Relaxed structures from a DFT study of interstitial Fe in BeO (P63mc)

They can include metastable forms and reference structures, such as a clean host or a free molecule. Learned potentials proposed many of the starting structures, and made any amorphous part.

A periodic cell (Be52FeO52, net moment 2 μB), relaxed in r2SCAN with forces of up to 0.40 eV/Å left:
105
Lattice="6.7271 6.991 0 -2.6908 9.3213 0 4.0363 2.3303 8.741" pbc="T T T"
Be 1.389 8.539 0.003
Be 4.037 8.557 0.01
Be 0.009 10.87 0.011
Be 2.691 10.877 0.006
Be 5.367 10.915 0.004
Be 1.318 13.175 0
Be 4.026 13.204 0.01
Fe 6.736 6.973 1.012
O 1.362 3.918 1.646
O 5.133 6.089 1.616
O 0.02 6.183 1.646
O 2.643 6.212 1.647
O -1.069 8.447 1.605
O 1.42 8.538 1.649
O 6.695 8.814 1.606
O 3.995 3.836 1.651
O 4.045 8.561 1.659
O 0.008 10.864 1.662
O 2.692 10.88 1.653
O 5.355 10.942 1.65
O 4.016 13.218 1.662
Be 2.668 3.084 2.189
Be 1.34 5.436 2.19
Be 3.925 5.374 2.207
Be 0.118 7.712 2.205
Be 2.724 7.761 2.185
Be 1.362 10.088 2.185
Be 4.041 10.118 2.183
Be 6.719 10.216 2.201
Be 2.672 12.426 2.186
Be 5.371 12.465 2.187
Be 5.363 7.808 2.254
Be -1.278 10.059 2.261
Be 3.981 14.727 2.267
O 2.683 3.098 3.845
O 1.342 5.437 3.843
O 2.701 7.765 3.837
O 1.35 10.093 3.841
O 4.04 10.105 3.837
O 6.726 10.125 3.846
O 2.684 12.428 3.841
O 5.379 12.442 3.84
O 4.01 5.423 3.855
O 0.025 7.753 3.851
O 5.373 7.777 3.854
O 8.087 7.765 3.863
O 4.029 14.744 3.861
Be 1.344 3.89 4.377
Be 4.027 3.877 4.376
Be 2.679 6.217 4.376
Be 5.37 6.214 4.364
Be 1.355 8.539 4.374
Be 4.03 8.551 4.374
Be 6.728 8.559 4.358
Be 0.01 10.874 4.382
Be 2.692 10.874 4.366
Be 5.384 10.889 4.37
Be 4.033 13.194 4.383
Be 6.729 13.201 4.384
Be 5.391 15.518 4.366
O 4.036 3.889 6.026
O 2.68 6.225 6.016
O 5.385 6.218 6.005
O 1.344 8.541 6.017
O 4.033 8.54 6.01
O 9.416 8.543 6.028
O 6.722 8.553 6.003
O 2.698 10.871 6.02
O 5.392 10.882 6.012
O 8.074 10.884 6.019
O 4.041 13.2 6.02
O 6.726 13.204 6.031
O 5.381 15.521 6.01
Be 2.685 3.113 6.542
Be 4.033 5.467 6.521
Be 5.382 7.769 6.54
Be 8.048 7.751 6.515
Be 1.347 10.089 6.54
Be 4.064 10.087 6.519
Be 6.735 10.101 6.549
Be 2.697 12.431 6.54
Be 4.032 14.752 6.549
Be 2.687 7.775 6.555
Be 5.385 12.427 6.561
Be 8.072 12.433 6.561
Be 6.726 14.757 6.557
O 6.713 5.422 8.2
O 4.031 5.522 8.154
O 8.001 7.721 8.151
O 2.684 7.789 8.204
O 5.381 7.768 8.187
O 4.117 10.059 8.15
O 6.749 10.093 8.2
O 9.388 10.118 8.179
O 2.725 12.444 8.177
O 5.391 12.422 8.213
O 8.075 12.441 8.212
O 6.716 14.756 8.211
O 8.072 17.053 8.176
Be 4.029 4.053 8.669
Be 5.392 6.237 8.737
Be 4.051 8.524 8.738
Be 6.7 8.542 8.737
Be 9.269 8.464 8.658
Be 2.85 10.8 8.657

A periodic cell (Be52FeO52, charge -2), relaxed in r2SCAN with forces of up to 0.15 eV/Å left:
105
Lattice="6.7271 6.991 0 -2.6908 9.3213 0 4.0363 2.3303 8.741" pbc="T T T"
Be 0.032 1.55 0.035
Be 1.237 8.614 0.009
Be -1.237 8.651 0.031
Be -0.023 10.747 0.035
O -1.334 7.968 1.531
O 0.514 11.174 1.532
O 1.359 3.865 1.64
O 4.083 4.012 1.633
O 0.086 6.098 1.646
O 2.705 6.216 1.639
O 5.391 6.27 1.635
O 1.393 8.493 1.638
O 3.96 8.546 1.641
O 2.82 10.858 1.638
O 5.366 10.961 1.634
O 3.96 13.146 1.634
O 6.379 8.77 1.69
Fe -0.465 9.6 1.691
Be 2.667 12.416 2.143
Be 5.361 12.478 2.144
Be 4.031 14.725 2.142
Be 2.75 3.147 2.151
Be 1.391 5.4 2.169
Be 4.065 5.489 2.159
Be 0.022 7.639 2.218
Be 2.671 7.761 2.166
Be 5.258 7.8 2.182
Be 1.468 10.147 2.217
Be 4.079 10.108 2.166
Be 6.668 10.227 2.182
Be 7.536 8.095 2.385
O 2.677 3.134 3.817
O 1.357 5.444 3.835
O 4.032 5.472 3.82
O 2.675 7.777 3.835
O 4.045 10.109 3.826
O 2.673 12.442 3.812
O 5.372 12.459 3.811
O 4.014 14.783 3.812
O 0 7.755 3.868
O 5.34 7.791 3.853
O 1.364 10.113 3.864
O 6.707 10.153 3.851
O 7.947 7.856 3.975
Be 4.017 3.909 4.329
Be -0.032 10.9 4.33
Be 4.027 13.236 4.333
Be 5.353 15.574 4.328
Be 1.344 3.901 4.372
Be 2.688 6.231 4.367
Be 5.372 6.233 4.364
Be 1.329 8.56 4.369
Be 4.006 8.559 4.369
Be 2.691 10.894 4.36
Be 5.365 10.916 4.361
Be 6.726 13.212 4.371
Be 6.645 8.609 4.467
O 3.993 3.929 5.947
O 2.682 6.237 6.014
O 5.369 6.234 6.005
O 4.016 8.55 5.999
O 1.335 8.563 6.016
O 9.408 8.577 6.007
O 2.689 10.888 5.973
O 5.37 10.901 5.986
O 8.057 10.894 6.017
O 4.041 13.236 5.956
O 6.735 13.221 5.999
O 5.374 15.557 6.006
O 6.678 8.586 6.065
Be 8.066 7.791 6.546
Be 4.027 10.112 6.527
Be 2.663 12.468 6.455
Be 5.379 12.453 6.526
Be 6.712 14.78 6.548
Be 2.688 3.131 6.553
Be 4.029 5.449 6.554
Be 2.673 7.793 6.556
Be 5.356 7.779 6.574
Be 1.338 10.133 6.555
Be 6.701 10.137 6.583
Be 8.068 12.446 6.554
Be 4.032 14.772 6.553
O 2.588 12.508 7.978
O 4.066 10.053 8.107
O 5.443 12.44 8.109
O 4.025 5.472 8.194
O 6.718 5.469 8.159
O 2.68 7.792 8.194
O 5.381 7.766 8.198
O 8.068 7.793 8.185
O 6.716 10.117 8.195
O 9.394 10.123 8.194
O 8.085 12.445 8.189
O 6.719 14.773 8.188
O 8.044 17.112 8.161
Be 5.394 6.197 8.719
Be 4.039 8.559 8.736
Be 6.723 8.569 8.718
Be 9.434 8.574 8.712
Be 8.046 10.888 8.727
Be 6.721 13.218 8.731
Be 9.415 13.234 8.729
Be 5.364 15.543 8.73
Be 8.06 15.582 8.736

A periodic cell (Be112FeO112, charge -3, net moment 1 μB), relaxed in r2SCAN with forces of up to 0.26 eV/Å left:
225
Lattice="-1.3454 11.6517 -4.3705 -9.4179 6.991 4.3705 9.4179 -2.3303 8.741" pbc="T T T"
O -1.333 8.548 -2.725
O -2.68 10.853 -2.714
O -0.007 10.879 -2.709
O -4.012 13.136 -2.705
Be -1.341 10.097 -2.179
Be -2.686 12.433 -2.169
O 0.127 3.029 -0.586
O -1.347 5.493 -0.607
O 0.006 7.767 -0.522
O -2.642 7.874 -0.529
O -4.028 10.123 -0.527
O -1.324 10.118 -0.528
O 1.339 10.088 -0.528
O -5.382 12.424 -0.513
O -2.672 12.412 -0.518
O -6.82 14.682 -0.401
Be -2.677 6.286 -0.144
Be 0 1.573 -0.024
Be -0.018 6.184 -0.002
Be 1.349 8.531 0.004
Be -4.029 8.576 0.007
Be -1.316 8.577 0.016
Be -5.379 10.888 0.005
Be -2.674 10.885 0.01
Be 0.011 10.886 0.009
Be 2.699 10.851 -0.033
Be -6.739 13.178 0.043
Be -4.019 13.207 0.038
Be -8.083 15.518 0.044
Be -9.41 17.86 0.011
Be -2.04 4.132 0.103
O -0.004 1.548 1.648
O 1.332 3.883 1.648
O 2.683 6.198 1.649
O 4.042 8.502 1.634
O 2.702 10.816 1.579
O -8.06 10.88 1.642
O 0.02 10.866 1.642
O -9.394 13.214 1.635
O -1.349 13.211 1.643
O -1.375 3.9 1.661
O -0.012 6.204 1.657
O 1.348 8.52 1.652
O -6.737 8.57 1.666
O -4.027 8.575 1.671
O -1.324 8.565 1.667
O -5.375 10.871 1.66
O -2.673 10.873 1.664
O -6.721 13.18 1.692
O -4.034 13.162 1.707
O -8.086 15.543 1.692
O -5.393 15.536 1.699
Be -2.901 3.174 1.768
O -5.379 6.292 1.791
O -2.677 6.286 1.805
Be -0.061 3.114 2.145
Be 4.045 10.061 2.149
Be -4.041 14.758 2.146
Be 1.329 0.787 2.183
Be 2.667 3.114 2.171
Be -1.373 5.419 2.231
Be 1.327 5.421 2.176
Be 4.037 5.436 2.169
Be 2.693 7.748 2.179
Be -5.389 7.822 2.222
Be -2.67 7.814 2.224
Be -0.001 7.751 2.19
Be -6.733 10.113 2.2
Be -4.026 10.116 2.197
Be -1.32 10.111 2.201
Be 1.357 10.082 2.183
Be -8.071 12.42 2.196
Be -5.376 12.419 2.209
Be -2.679 12.43 2.205
Be 0.006 12.428 2.231
Be -9.414 14.754 2.198
Be -6.713 14.76 2.179
Be -8.091 17.089 2.212
O -4.052 4.002 2.472
Be -4.031 5.648 2.583
O 2.615 12.201 3.626
O 1.349 0.778 3.829
O 4.037 0.782 3.835
O 0.009 3.105 3.83
O 2.683 3.109 3.807
O 5.388 3.115 3.808
O 1.345 5.429 3.833
O 4.039 5.441 3.811
O -8.046 7.738 3.842
O -0.001 7.745 3.843
O 2.691 7.737 3.832
O 5.395 7.738 3.832
O 1.335 10.032 3.831
O 4.043 10.008 3.796
O -6.699 10.115 3.843
O -4.027 10.114 3.848
O -1.344 10.082 3.843
O -8.081 12.423 3.84
O -2.704 12.426 3.848
O -0.1 12.358 3.79
O -6.731 14.746 3.847
O -4.026 14.75 3.837
O -6.71 5.437 3.894
O -1.344 5.437 3.892
O -5.387 7.823 3.883
O -2.671 7.817 3.886
O -5.387 12.428 3.856
O -2.626 3.054 4.076
O -4.031 5.621 4.119
Be -4.002 3.853 4.195
Be 5.387 1.559 4.348
Be 4.021 3.89 4.326
Be 0.022 10.906 4.347
Be -5.373 15.515 4.35
Be -0.002 1.562 4.371
Be 2.68 1.561 4.357
Be -1.35 3.854 4.404
Be 1.334 3.873 4.357
Be 0.003 6.197 4.382
Be 2.689 6.199 4.364
Be 5.391 6.201 4.36
Be 1.343 8.52 4.368
Be 4.045 8.509 4.364
Be 6.749 8.521 4.371
Be -6.74 8.57 4.377
Be -4.028 8.569 4.397
Be -1.326 8.561 4.384
Be -8.11 10.85 4.358
Be 2.695 10.813 4.369
Be 5.397 10.825 4.352
Be -5.378 10.881 4.374
Be -2.672 10.883 4.366
Be -6.741 13.194 4.369
Be -4.03 13.205 4.362
Be -1.296 13.177 4.353
Be -2.673 15.512 4.363
Be -5.417 6.279 4.482
Be -2.639 6.272 4.479
O 3.999 3.907 5.929
O 6.781 3.908 5.924
O 2.681 1.557 5.977
O 5.39 1.559 5.968
O 1.345 3.884 6.008
O 0.02 6.212 6.029
O 2.69 6.214 6.013
O 5.388 6.207 6.016
O -1.322 8.55 6.031
O 1.352 8.531 6.02
O 4.039 8.523 6.021
O -6.738 8.556 6.027
O -4.03 8.55 6.039
O 2.686 10.849 6.05
O -5.38 10.873 6.02
O -2.677 10.873 6.015
O 0.023 10.876 6.014
O -4.03 13.191 6.015
O -1.326 13.198 6.016
O -2.675 15.505 6.015
O -1.311 3.893 6.074
O -5.418 6.244 6.097
O -2.645 6.237 6.096
O 1.393 13.224 6.067
Be 6.782 0.73 6.401
Be 5.39 3.154 6.431
Be 4.014 0.732 6.457
Be 2.693 3.095 6.53
Be 8.092 3.1 6.51
Be -4.035 5.419 6.539
Be 4.036 5.441 6.547
Be 6.742 5.444 6.545
Be -4.029 10.106 6.547
Be -1.315 10.11 6.537
Be -2.669 12.433 6.535
Be 0.046 12.443 6.512
Be -4.023 14.741 6.547
Be -1.321 14.743 6.547
Be 0.012 3.1 6.567
Be -1.314 5.425 6.58
Be 1.357 5.426 6.561
Be -5.393 7.788 6.578
Be -2.671 7.781 6.576
Be 0.019 7.759 6.557
Be 2.696 7.766 6.557
Be 5.389 7.769 6.559
Be 1.355 10.094 6.561
Be 4.05 10.103 6.566
Be 2.714 12.446 6.636
O 6.887 0.555 7.914
O 5.389 3.576 7.897
O 8.104 -1.625 8.194
O 0.023 3.097 8.212
O 2.717 3.151 8.156
O -4.033 5.42 8.185
O -1.32 5.42 8.208
O 1.353 5.435 8.21
O 4.001 5.544 8.213
O -2.68 7.77 8.203
O 0.013 7.751 8.195
O 2.685 7.788 8.208
O -1.325 10.1 8.171
O 1.334 10.072 8.212
O -2.683 12.433 8.181
O -0.006 12.426 8.202
O -1.325 14.739 8.204
Be 5.445 0.961 8.579
Be 4.037 3.953 8.612
Be 1.379 3.847 8.74
Be -2.682 6.178 8.697
Be 0.009 6.198 8.748
Be -1.317 8.549 8.711
Be 1.342 8.543 8.748
Be -2.664 10.882 8.693
Be 0.015 10.881 8.728
Be -1.331 13.197 8.729
Be 2.674 6.246 8.753
Be 3.471 1.797 8.902
Fe 5.415 2.588 9.517
O -2.687 6.142 10.3
O -1.303 8.555 10.319
O 1.368 3.876 10.399
O 0.003 6.192 10.38
Be -1.339 5.415 10.918
Be 1.348 5.431 10.937
Be 2.722 3.114 10.974
Be 0.008 7.756 10.968

A periodic cell (Be52FeO52, charge -3, net moment 1 μB), relaxed in r2SCAN with forces of up to 0.16 eV/Å left:
105
Lattice="6.7271 6.991 0 -2.6908 9.3213 0 4.0363 2.3303 8.741" pbc="T T T"
Be 0.033 1.586 0.006
Be 2.643 6.214 0.027
Be 5.306 6.242 0.015
Be 4.168 8.556 0.019
Be 0.004 10.981 0.045
Be 0.445 6.634 0.08
Be -1.489 8.457 0.073
Be 1.804 8.04 0.305
O 1.372 3.904 1.661
O 4.063 3.889 1.669
O 0.036 6.209 1.708
O 2.76 6.192 1.749
O 5.387 6.229 1.686
O 4.116 8.55 1.693
O -1.378 8.553 1.725
O 6.765 8.558 1.669
O 0.025 10.912 1.701
O 2.743 10.91 1.659
O 5.409 10.874 1.662
O 4.06 13.231 1.651
O 1.545 8.588 1.874
Be 0.098 7.798 2.081
Be 5.422 12.457 2.144
Be 2.716 3.132 2.209
Be 4.074 5.428 2.225
Be 1.369 5.459 2.216
Be 5.435 7.777 2.212
Be -1.312 10.104 2.199
Be 1.408 10.128 2.198
Be 4.071 10.111 2.193
Be 6.763 10.112 2.176
Be 2.732 12.447 2.175
Be 4.046 14.76 2.214
Be 2.804 7.751 2.32
O 5.431 7.774 3.849
O 1.358 10.131 3.849
O 4.059 10.105 3.822
O 6.789 10.093 3.796
O 2.72 12.447 3.817
O 5.407 12.453 3.804
O 4.058 14.774 3.848
O 2.725 3.126 3.852
O 1.378 5.442 3.86
O 4.08 5.432 3.867
O 0.031 7.789 3.855
O 2.756 7.754 3.917
O 8.105 7.779 3.854
Be 5.441 10.891 4.317
Be 1.375 3.897 4.394
Be 4.079 3.885 4.406
Be 2.726 6.206 4.421
Be 5.414 6.22 4.396
Be 1.369 8.56 4.387
Be 4.082 8.559 4.414
Be 6.765 8.561 4.39
Be 0.025 10.891 4.395
Be 2.701 10.891 4.362
Be 4.068 13.216 4.362
Be 6.75 13.227 4.386
Be 5.422 15.539 4.378
O 2.624 10.892 5.935
O 5.538 10.874 5.855
O 4.068 3.892 6.023
O 2.72 6.198 6.026
O 5.398 6.218 6.016
O 4.074 8.532 5.991
O 6.751 8.544 6.019
O 1.35 8.573 6.023
O 9.405 8.563 6.031
O 8.133 10.886 6.015
O 6.773 13.226 6.01
O 4.047 13.256 5.962
O 5.395 15.549 6.029
Be 2.736 3.125 6.568
Be 4.053 5.435 6.566
Be 2.707 7.792 6.633
Be 5.38 7.787 6.56
Be 8.071 7.777 6.586
Be 1.349 10.113 6.581
Be 6.749 10.12 6.591
Be 4.002 10.151 6.607
Be 5.299 12.342 6.6
Be 2.82 12.367 6.6
Be 8.082 12.436 6.565
Be 4.05 14.766 6.564
Be 6.746 14.755 6.574
O 3.37 9.689 8.04
O 4.027 5.449 8.217
O 6.686 5.517 8.216
O 2.471 7.579 8.157
O 5.389 7.716 8.161
O 8.049 7.744 8.23
O 7.101 10 8.194
O 9.51 10.129 8.222
O 8.056 12.378 8.221
O 2.661 12.533 8.213
O 5.402 12.813 8.163
O 6.724 14.828 8.215
O 7.887 17.137 8.223
Fe 4.419 11.234 8.262
Be 5.351 6.253 8.733
Be 9.391 13.199 8.731
Be 6.754 13.265 8.726
Be 5.382 15.547 8.735
Be 8.102 15.547 8.699

A periodic cell (Be52FeO52, charge -3, net moment 1 μB), relaxed in r2SCAN with forces of up to 0.20 eV/Å left:
105
Lattice="6.7271 6.991 0 -2.6908 9.3213 0 4.0363 2.3303 8.741" pbc="T T T"
Be -0.018 1.555 0.002
Be 1.338 3.97 0.039
Be 5.369 6.216 0.009
Be 2.705 6.254 0.011
Be -1.317 8.547 0.011
Be 4.053 13.22 0.007
Be 0.035 5.965 0.1
Be 5.558 10.946 0.061
Be 1.336 13.205 0.071
O 2.057 4.302 1.474
O 5.358 6.202 1.649
O 6.624 8.24 1.623
O 0.02 10.84 1.598
O 2.645 10.893 1.648
O 5.067 11.074 1.625
O 1.619 13.271 1.597
Fe 0.205 4.184 1.708
O 0.032 6.359 1.683
O 2.791 6.442 1.656
O -1.321 8.559 1.664
O 1.358 8.612 1.656
O 4.048 8.62 1.652
O 4.093 13.304 1.653
Be 4.032 5.386 2.135
Be 2.129 2.97 2.248
Be 1.521 5.59 2.243
Be 5.297 7.697 2.182
Be 0.016 7.837 2.183
Be 2.714 7.889 2.188
Be -1.334 10.128 2.183
Be 1.328 10.165 2.166
Be 3.996 10.156 2.181
Be 2.747 12.46 2.157
Be 5.351 12.513 2.243
Be 4.037 14.805 2.171
Be 6.942 9.494 2.472
O 4.026 5.429 3.826
O 1.328 10.121 3.843
O 2.715 12.429 3.835
O 4.031 14.765 3.843
O 2.698 3.089 3.876
O 1.379 5.499 3.891
O 5.341 7.739 3.857
O 8.058 7.726 3.9
O 0.002 7.791 3.858
O 2.687 7.815 3.852
O 3.998 10.113 3.853
O 5.375 12.457 3.895
O 6.597 9.991 4.029
Be 1.295 3.847 4.243
Be 4.02 3.864 4.313
Be 2.708 6.238 4.383
Be 5.36 6.195 4.363
Be 1.336 8.574 4.375
Be 4.026 8.571 4.381
Be -0.021 10.884 4.384
Be 2.673 10.891 4.374
Be 5.338 10.871 4.396
Be 4.024 13.215 4.387
Be 6.743 13.219 4.381
Be 5.379 15.523 4.395
Be 6.698 8.476 4.472
O 4.032 3.852 5.966
O 2.696 6.241 6
O 5.379 6.214 5.996
O 9.41 8.537 6.035
O 1.338 8.566 6.012
O 4.039 8.569 6.008
O 2.678 10.88 6.024
O 8.063 10.885 6.015
O 4.025 13.207 6.022
O 6.727 13.218 6.026
O 5.383 15.524 6.035
O 6.741 8.522 6.058
O 5.359 10.896 6.051
Be 2.672 3.118 6.54
Be 4.025 5.404 6.501
Be 2.692 7.788 6.549
Be 5.382 7.781 6.551
Be 8.073 7.755 6.59
Be 1.34 10.112 6.572
Be 4.033 10.111 6.606
Be 6.731 10.119 6.554
Be 2.673 12.435 6.561
Be 5.38 12.441 6.569
Be 8.085 12.43 6.564
Be 4.027 14.758 6.573
Be 6.733 14.76 6.575
O 3.994 5.315 8.038
O 2.669 7.822 8.138
O 5.442 7.854 8.108
O 6.745 5.418 8.159
O 8.075 7.777 8.207
O 4.041 10.145 8.206
O 6.732 10.142 8.198
O 9.386 10.079 8.185
O 2.688 12.422 8.192
O 8.067 12.437 8.181
O 5.393 12.452 8.191
O 6.752 14.765 8.189
O 8.072 17.112 8.209
Be 5.37 10.895 8.732
Be 8.083 10.923 8.722
Be 4.032 13.23 8.728
Be 6.755 13.222 8.739

A periodic cell (Be52FeO52, charge +4, net moment 2 μB), relaxed in HSE06 with forces of up to 0.18 eV/Å left:
105
Lattice="6.7271 6.991 0 -2.6908 9.3213 0 4.0363 2.3303 8.741" pbc="T T T"
Be 1.357 3.895 0.014
Be 0.002 6.195 0.007
Be 2.674 6.222 0.006
Be 1.365 8.548 0.016
Be 2.691 10.872 0.022
Be 5.364 10.891 0.01
Be 1.34 13.183 0.016
Be 3.998 8.579 0.054
Be 0.046 10.889 0.082
Be 4.032 13.155 0.06
Fe 6.71 6.98 0.707
O -0.006 6.225 1.644
O 2.706 6.216 1.648
O 5.391 10.865 1.65
O 1.345 3.872 1.659
O 4.041 3.896 1.678
O 1.332 8.546 1.661
O 4.04 8.552 1.679
O 0.005 10.875 1.718
O 2.689 10.876 1.688
O 4.034 13.2 1.692
O 5.486 6.275 1.752
O 6.744 8.437 1.797
O -1.433 8.609 1.798
Be 2.687 3.121 2.198
Be 1.341 5.444 2.179
Be 3.979 5.421 2.189
Be 0.038 7.736 2.188
Be 2.68 7.766 2.193
Be 1.359 10.086 2.202
Be 4.044 10.111 2.196
Be 6.73 10.143 2.182
Be 2.688 12.419 2.196
Be 5.402 12.414 2.198
Be 5.293 7.856 2.364
Be -1.261 10.144 2.387
Be 4.066 14.64 2.366
O 1.343 5.442 3.823
O 4.045 5.447 3.836
O -0.01 7.762 3.827
O 2.682 7.769 3.83
O 6.732 10.092 3.819
O 5.391 12.421 3.839
O 2.703 3.114 3.901
O 5.366 7.776 3.914
O 1.349 10.101 3.909
O 4.042 10.095 3.858
O 2.689 12.422 3.911
O 4.037 14.735 3.92
O 8.094 7.778 3.962
Be 1.313 3.914 4.344
Be 4.039 3.92 4.278
Be 2.719 10.852 4.272
Be 2.666 6.229 4.354
Be 5.39 6.221 4.405
Be 1.337 8.498 4.35
Be 4.007 8.534 4.396
Be 6.709 8.571 4.408
Be 0.003 10.88 4.353
Be 5.403 10.879 4.361
Be 4.085 13.189 4.392
Be 6.729 13.198 4.378
Be 5.396 15.505 4.414
O 2.667 6.239 6.002
O 5.404 6.227 6.03
O 1.326 8.521 6.015
O 4.025 8.516 6.024
O 6.695 8.564 6.033
O 5.419 10.879 6.009
O 8.061 10.894 6.01
O 4.054 13.188 6.04
O 6.724 13.203 6.037
O 5.37 15.492 6.04
O 4.04 3.914 6.148
O 9.402 8.539 6.149
O 2.712 10.855 6.155
Be 2.631 3.153 6.324
Be 1.344 10.022 6.312
Be 2.74 12.448 6.276
Be 4.028 5.635 6.501
Be 7.898 7.665 6.503
Be 4.21 10.004 6.497
Be 2.672 7.769 6.571
Be 5.374 7.769 6.58
Be 6.737 10.11 6.577
Be 5.411 12.419 6.581
Be 8.058 12.453 6.565
Be 4.033 14.736 6.588
Be 6.713 14.728 6.584
Be 4.032 4.025 7.873
Be 9.301 8.475 7.866
Be 2.808 10.792 7.869
O 4.029 5.516 8.142
O 8.011 7.723 8.144
O 4.109 10.063 8.14
O 6.712 5.4 8.237
O 2.669 7.79 8.218
O 5.381 7.765 8.219
O 6.758 10.105 8.222
O 9.469 10.071 8.212
O 5.365 12.425 8.236
O 8.076 12.421 8.221
O 6.73 14.766 8.236
O 8.07 17.142 8.221
O 2.608 12.376 8.261

A periodic cell (Be52FeO52, charge +3, net moment 5 μB), relaxed in HSE06 with forces of up to 0.23 eV/Å left:
105
Lattice="6.7271 6.991 0 -2.6908 9.3213 0 4.0363 2.3303 8.741" pbc="T T T"
Be -0.023 1.468 0.023
Be 2.721 6.217 0.031
Be 5.349 6.201 0.007
Be -1.381 8.547 0.011
Be 3.993 8.497 0.021
Be 1.338 8.551 0.02
Be -0.012 10.825 0.011
Be 2.641 10.857 0.011
Be 1.341 13.186 0.016
Be 3.928 13.241 0.041
Be 0.005 6.356 0.119
Be 5.23 10.746 0.122
Be 1.492 3.754 0.152
O 4.015 3.861 1.65
O 5.353 6.194 1.643
O -1.382 8.531 1.642
O 6.698 8.533 1.639
O -0.029 10.857 1.644
O 2.665 10.861 1.642
O 4.017 13.186 1.635
O 1.332 3.856 1.688
O -0.027 6.208 1.671
O 2.657 6.197 1.666
O 1.321 8.526 1.675
O 3.996 8.517 1.677
O 5.345 10.847 1.674
Be 2.689 3.069 2.217
Be 1.314 5.417 2.206
Be 4.023 5.405 2.173
Be 5.362 7.74 2.171
Be -0.051 7.773 2.195
Be 2.653 7.752 2.172
Be -1.367 10.081 2.184
Be 1.316 10.102 2.171
Be 3.984 10.081 2.202
Be 6.697 10.065 2.213
Be 2.667 12.404 2.187
Be 5.344 12.416 2.209
Be 4.007 14.748 2.186
O 2.659 3.093 3.84
O 1.297 5.412 3.828
O 4.014 5.402 3.824
O 5.373 7.743 3.824
O -0.071 7.752 3.816
O 8.049 7.75 3.827
O 1.309 10.115 3.808
O 4.012 10.096 3.828
O 6.694 10.081 3.836
O 2.673 12.403 3.826
O 5.35 12.419 3.836
O 3.987 14.74 3.835
O 2.648 7.755 3.975
Be 4.018 3.824 4.336
Be 2.655 6.102 4.281
Be 5.348 6.19 4.318
Be 6.733 8.538 4.337
Be 1.193 8.602 4.259
Be 4.089 8.575 4.277
Be 1.307 3.855 4.369
Be -0.042 10.875 4.364
Be 2.663 10.863 4.356
Be 5.362 10.878 4.369
Be 4.002 13.188 4.369
Be 6.681 13.195 4.362
Be 5.313 15.525 4.362
O 1.043 8.684 5.933
O 4.025 3.787 6
O 2.665 5.992 5.982
O 4.195 8.624 5.98
O 6.759 8.553 5.999
O 9.362 8.569 6.022
O 2.67 10.826 6.021
O 8.025 10.845 6.024
O 5.378 10.896 6.024
O 3.998 13.192 6.026
O 6.707 13.216 6.023
O 5.271 15.527 6.024
O 5.29 6.218 6.058
Fe 2.557 7.815 6.211
Be 4.029 5.258 6.422
Be 5.502 7.796 6.421
Be 8.059 7.757 6.556
Be 6.703 10.094 6.556
Be 9.361 10.078 6.556
Be 1.261 10.188 6.56
Be 4.06 10.173 6.567
Be 7.976 12.34 6.569
Be 2.684 12.382 6.552
Be 5.353 12.431 6.556
Be 3.991 14.723 6.565
Be 6.568 14.75 6.558
Be 4.098 6.918 7.769
O 6.734 5.394 8.216
O 4.023 5.461 8.2
O 2.789 7.678 8.197
O 5.326 7.706 8.203
O 8.042 7.745 8.214
O 4.019 10.109 8.215
O 6.69 10.06 8.218
O 9.389 10.09 8.214
O 2.66 12.414 8.202
O 5.361 12.409 8.208
O 8.021 12.386 8.216
O 6.718 14.744 8.196
O 8.051 17.067 8.198
